Computed values

| compound | space group | system | theory | calculated bandgap energy [eV] | expt. |
|---|---|---|---|---|---|
| Sb2Ga2PAs3 | Pmm2 | - | LDA | 0.00 | - |
| LiZrSe2 | P-3m1 | under uniaxial strain of +1.5% in the [0001] direction, other dimensions fixed | PBEsol | 0.00 | - |
| γ-H2CdO2 | - | - | mTASK | 3.86 | H2CdO2 (P-3m1): band gap 4.45 eV (nanostructure, 40 nm, optical absorption) |
| Ba4Zn3CdSn4 | Imm2 | - | HSE06 | 0.00 | - |
| Ag2ScGaSe2Te2 | C2 | - | B3PW91 | 2.21 | - |
| wurtzite ZnTe | P63mc | +1.12% shear strain between [1-100] and [11-20] | M08-SO | 3.69 | ZnTe (P63mc): band gap 2.3 eV (nanostructure, micro-photoluminescence of single nanowires at room temperature) |
| InGa2AlSb4 | P-42m | (001) biaxial strain, ε = +2% | CAM-B3LYP | 2.52 | - |
| Ti4C3Si | Pmm2 | - | HSE06 | 0.00 | - |
| Ti2NbV2Fe | C2/m | (100) biaxial strain, ε = -1.5% | HSE06 | 0.00 | - |
| MgAg2SiTe4 | I-42m | - | HSE06 | 1.43 | - |
| NiZrO3 | R-3 | - | HSE06 | 4.73 | - |
| Ca6SeTe2S3 | C2 | - | TASK | 2.89 | - |
| CuCdGaS3 | Cm | +3% biaxial strain in the (001) plane | HSE06 | 1.34 | - |
| Ta3Zr2CN4 | P3m1 | - | HSE06 | 0.00 | - |
| V2MoCu | Fm-3m | - | HSE06 | 0.00 | - |
| IrGe | P6_3/mmc | - | r²SCAN | 0.00 | IrGe (B13, MnP type, Pnma): band gap 0 eV (a metal, no gap) |